Simulation summary

SevenNet-0 (machine-learned potential) gives manganese disilicide in P6422, #181 an atomic volume of 11.6 Å^3/atom. OFR2 predicts that cubic GeTe in Fm-3m has an atomic volume of 25.8 Å^3/atom. As measured, GeTe (Fm-3m) has a volume of 26.81 Å³/atom (diffraction). rVV10 gives SbScSe2Te in Cm, #8 an atomic volume of 28.7 Å^3/atom. MACE-MPA-0 (machine-learned potential) gives gallium vanadate in P2/c, #13 an atomic volume of 10.1 Å^3/atom. r²SCAN predicts that Ti6PdIn in Pm-3, #200 has an atomic volume of 16.9 Å^3/atom. r²SCAN predicts that Ge2BO3Br in P321 has an atomic volume of 16.8 Å^3/atom. HSE06 predicts that Cu2ZnBr4 in P-42m, #111 (at 3 GPa) has an atomic volume of 23.9 Å^3/atom. MACE-MPA-0 (machine-learned potential) predicts that LiAgMgSiSe3Te in P1, #1 has an atomic volume of 26.5 Å^3/atom. GGA-PBEsol gives ordered Ga0.5Al0.5BN2 in R3m, #160 ((0001) biaxial strain, ε = +1%) an atomic volume of 8.5 Å^3/atom. GGA-PBEsol predicts that Ga7As5Sb2 in I-4m2, #119 has an atomic volume of 24.3 Å^3/atom. TPSS predicts that MgRhCu2 in I4/mmm, #139 has an atomic volume of 13.5 Å^3/atom. GGA-PBEsol predicts that AgNCO in R-3, #148 (at 4 GPa) has an atomic volume of 14.6 Å^3/atom. When AgNCO (R-3) at ambient pressure is measured, the volume is 16.27 Å³/atom (diffraction). r2SCAN+D3(BJ)-ATM predicts that LiCa2PSe in P4/mmm, #123 has an atomic volume of 25.8 Å^3/atom. LDA gives ordered YIn0.5Ga0.5N2 in Amm2, #38 an atomic volume of 15.1 Å^3/atom. r²SCAN predicts that Ca2MgS3 in Immm, #71 has an atomic volume of 21.3 Å^3/atom. PET-MAD-S 1.6 (machine-learned potential) predicts that Y4CSeS2 in P2/m, #10 has an atomic volume of 20.9 Å^3/atom. MACE-MPA-0 (machine-learned potential) predicts that TiMoSb in I4mm has an atomic volume of 17.5 Å^3/atom. SevenNet-l3i5 (machine-learned potential) predicts that Cu3O in P-31m, #162 (at 6 GPa) (remark: doubtful: it relaxed to a cell whose proportions differ from the given one's by over 8%) has an atomic volume of 10.5 Å^3/atom. HSEsol predicts that CaYCo2Ge2 in P-3m1, #164 has an atomic volume of 18.1 Å^3/atom. LDA predicts that ordered BaS0.5Te0.5 in R3m, #160 has an atomic volume of 47.3 Å^3/atom. HSE06 gives Mg3Al3Sb3SO2 in Cm, #8 an atomic volume of 22.2 Å^3/atom. PET-OMat-S (machine-learned potential) predicts that ordered HgSe0.2Te0.8 in Imm2, #44 has an atomic volume of 35.7 Å^3/atom. r²SCAN gives Fr2CaCl4 in I4/mmm, #139 an atomic volume of 36.9 Å^3/atom. HSE06+D3(BJ) gives ZrHf2Se4Te2 in P3m1, #156 an atomic volume of 25.1 Å^3/atom. GGA-PBEsol gives NbSi4C5 in P3m1, #156 an atomic volume of 11.1 Å^3/atom. GGA-PBEsol predicts that BaRh2B2 in I4/mmm, #139 has an atomic volume of 17.0 Å^3/atom. In experiments on BaRh2B2 (I4/mmm), the volume is 17.24 Å³/atom (diffraction). PET-OMAD-S (machine-learned potential) predicts that Sb3AlPAs3 in R3m (remark: doubtful: it relaxed to a cell whose proportions differ from the given one's by over 8%) has an atomic volume of 30.7 Å^3/atom. vdW-DF predicts that rhombohedral KNbO3 in R3m has an atomic volume of 13.9 Å^3/atom. As measured, KNbO3 (P4mm) has a volume of 12.98 Å³/atom (diffraction). vdW-DF3-opt2 gives CaYZn4 in Immm, #71 an atomic volume of 20.0 Å^3/atom. r²SCAN gives MgSc2CSb in P4/mmm, #123 an atomic volume of 18.0 Å^3/atom. r2SCAN+SOC predicts that SrZnGa4 in P6/mmm, #191 has an atomic volume of 20.6 Å^3/atom. GAM predicts that Ag2GeTe2S in Cmc21, #36 has an atomic volume of 31.1 Å^3/atom.